HSE06 predicts that RbMgP in P4/nmm has a magnetic moment of 0.00 μ_B/atom.
the study of doping limits (r2SCAN, against HSE06's band edges) gives In2AlAs3 in I-4m2 an n-type pinning energy below the CBM of -0.78 eV and a p-type doping limit relative to the valence band maximum of -0.41 eV.
r²SCAN gives Mn3Co4Ga in Im-3m an atomic volume of 11.4 Å3/atom.
LDA gives an isolated Ru impurity in ScTi3N4 in Cmmm an enthalpy of dissolution per Ru atom of 1.38 eV, a solution enthalpy ΔH_sol of Ru at the solid solubility limit of 1.38 eV and a relaxation volume of the Ru solute of 0.0 Å^3.
r²SCAN gives Li4Pr3Sn4 in Immm an atomic volume of 24.3 Å3/atom.
r²SCAN gives C15 SrRh2 a rigidity modulus of 42 GPa and a tensile modulus of 112 GPa.
r²SCAN gives C15 TaV2 an atomic volume of 14.9 Å3/atom. In experiments on it, the volume is 15.29 Å³/atom (diffraction).
r²SCAN gives Mg16FeCo15Ge16 in I-42m a maximum local moment m_max of 2.37 Bohr magnetons, a net magnetization of 0.02 T, a magnitude of the spin polarization at the Fermi level of 1 % and an energetic preference for ferromagnetism over the lowest-lying alternative ordering of 5 meV per magnetic atom.
r2SCAN+rVV10 gives tungsten hemiboride in I4/mcm an atomic volume of 12.2 Å3/atom. Experimentally, W2B (I4/mcm) has a volume of 12.26 Å³/atom (diffraction).
RPBE gives the (112) surface of Pr2Ni2Sn in Immm a RPBE ΔE_ads(*H) of -0.50 eV, an energy of adsorption of NH2 (GGA-RPBE) of -0.63 eV and an E_ads(H) − E_ads(NH2) (RPBE) of 0.13 eV.
a fit to the RPA's screening (on r2SCAN's bands) gives TlAgSe in Pnma an inverse screening radius of 1.24 Å⁻¹.
r²SCAN predicts that a (111)-oriented Zr4Rh2N surface in Fd-3m (remark: on the Zr3N side of (111), O next to Zr, H to N) has a H2O dissociated-state energy with the fragments next to each other (r2SCAN meta-GGA) of -2.22 eV.
r²SCAN gives a (01-12)-oriented Mg3HfCu8 surface in R3m a surface energy γ of 1.55 J/m².
r²SCAN gives TaV2C in Cm an enthalpy of formation of -0.31 eV/atom.
r²SCAN gives Tm3Ag3Sb4 in I-43d (remark: 4f levels left out) a computed energy gap of 0.78 eV.
r²SCAN gives Y2AgZn16 in R3m a theoretical density of 7.45 g/cc, an energy relative to the most stable decomposition products of 0 meV/atom, an atomisation energy per atom of 2.10 eV/atom and a density of states at the Fermi level of 0.27 per eV per atom.